trigonal AlB₅N₆ [P3m1], 5 GPa
functional: r²SCAN
lattice constant a: 2.631 Å
c-axis length: 13.09 Å
crystallographic density Dx: 3.492 g/cc
average nearest-neighbor distance: 1.569 Å
minimum first-shell distance around B: 1.523 Å
largest B–ligand distance in the first coordination shell: 1.610 Å

tetragonal BaSc₂Ag₃ [P4/mmm]
functional: HSE
formation enthalpy: -0.20 eV/atom

trigonal ordered MgS₀.₅Te₀.₅ [P3m1]
functional: sX-LDA
average volume per atom: 26.2 A^3/atom

cubic TiRu₇ [Fm3̄m]
functional: GGA-PBEsol
lowest zone-center optical phonon frequency (negative if imaginary): 76.66 1/cm

orthorhombic ordered NaTa₀.₅Nb₀.₅O₃ [Imm2]
functional: GGA-PBEsol
remark: without LO-TO splitting
highest optical phonon frequency at Γ: 949 1/cm

tetragonal BaPdSnSi₂ [I4mm], applied [001]–[110] shear of +1.5%
functional: GGA-PBEsol
density of states within about 0.2 eV of the Fermi energy: 0.352 states/eV per atom
E(ε) − E(0): 0.742 meV per atom
shearing stress (τ): 0.718 GPa

LuRu3B [Pm-3m]
functional: LDA
Poisson's ratio (Voigt–Reuss–Hill average): 0.305
polycrystalline longitudinal sound velocity: 5.655 km/s
transverse acoustic velocity vT in polycrystalline form: 2.994 km/s
Debye temperature derived from elastic moduli: 415.4 K

orthorhombic Ni₂CuIn₃ [Cmmm]
functional: HSE
density of states within about 0.2 eV of the Fermi energy: 0.292 states/eV per atom

R-niobia [C2/m], +2% axial strain in the [010] direction
functional: TM
average volume per atom: 14.2 A^3/atom
experimental value: unstrained Nb2O5 (C2/m): volume = 14.64 Å³/atom (diffraction)

monoclinic MgV₂O₆ (magnesium metavanadate) [C2/m], under biaxial strain of -1.6% in the (010) plane
functional: GGA-PBEsol
E(ε) − E(0): 2.090 meV per atom
average in-plane normal stress (+ tensile, − compressive): -1.546 GPa

BaAg4Sb2 [R-3m]
functional: rev-vdW-DF2
formation enthalpy: -0.33 eV/atom

monoclinic TiTaVC₂ [C2]
functional: HSE
calculated energy gap: 0.00 eV

trigonal HfSn₂Te₆ [P3̄m1], under biaxial strain of +1% in the (0001) plane
functional: BEEF-vdW
density of states within about 0.2 eV of the Fermi energy: 0.371 states/eV per atom
E(ε) − E(0): 1.479 meV per atom
average in-plane normal stress (+ tensile, − compressive): 0.688 GPa

orthorhombic ordered CsAuSe₁.₅S₀.₅ [Amm2]
functional: r²SCAN
formation enthalpy: -0.73 eV/atom

monoclinic Na₂SnZrSe₂S₂ [P2/m]
functional: AM05
calculated energy gap: 0.00 eV

Mg2Hg2S3Te [Cmmm]
functional: GGA-PBEsol
formation enthalpy: -0.63 eV/atom